Computed values

| compound | space group | theory | formation enthalpy [eV/atom] | measured |
|---|---|---|---|---|
| LuSF | I4/m | r²SCAN | -3.1 | - |
| BaHBr | P4/nmm | r2SCAN+rVV10 | -1.7 | - |
| ZrOSe | P213 | r²SCAN | -2.6 | - |
| BaAg2Ge2 | I4/mmm | PBE | -0.4 | - |
| CdP2O6 | C2/c | r2SCAN+rVV10 | -2.2 | - |
| RbBF4 | P42/nmc | r²SCAN | -3.2 | RbBF4 (Pnma): formation enthalpy = -1880 kJ/mol, or -3.247 eV/atom |
| SrGdPt2 | Pmmn | r²SCAN | -1.1 | - |
| cubic Cu2Te | - | HSE06+D3 | 0.0 | Cu2Te (phase not stated): formation enthalpy = -10 kcal/mol (298 K) |
| BaCaPt | F-43m | PBE | -0.6 | - |
| Ca3La8N9H2 | R3m | r2SCAN+rVV10 | -1.4 | - |
| ordered NbO2Br0.5Cl0.5 | Pmn21 | r²SCAN | -2.4 | - |
| Pa2NiIn4Te2 | I-4m2 | r²SCAN | -0.4 | - |
| MgAu3 | I4/mmm | r²SCAN | -0.4 | - |
| PtIn | P213 | r²SCAN | -0.5 | - |
| PdAu2TiO6 | C2/m | rev-vdW-DF2 | -1.1 | - |
| LiCl·H2O | Cmcm | r²SCAN | -1.5 | formation enthalpy = -712.5 kJ/mol for LiH2ClO (powder, 298.15 K, National Bureau of Standards evaluation of thermochemical measurements) |
| LuOs2As2 | I4/mmm | r2SCAN+rVV10 | -0.3 | - |
| TlAsSe2 | P21 | r²SCAN | -0.3 | - |
| ScMo6S8 | P-1 | r²SCAN | -1.0 | - |
| LuTa7Rh2 | P4/mmm | r²SCAN | -0.3 | - |
| Ta2Be | I4/mcm | r²SCAN | -0.2 | - |
| YRh2Si2 | I4/mmm | PBEsol | -1.2 | - |
| La2NiCuGa6 | P4mm | r²SCAN | -0.6 | - |
| ScW2B6 | P6/mmm | r²SCAN | -0.5 | - |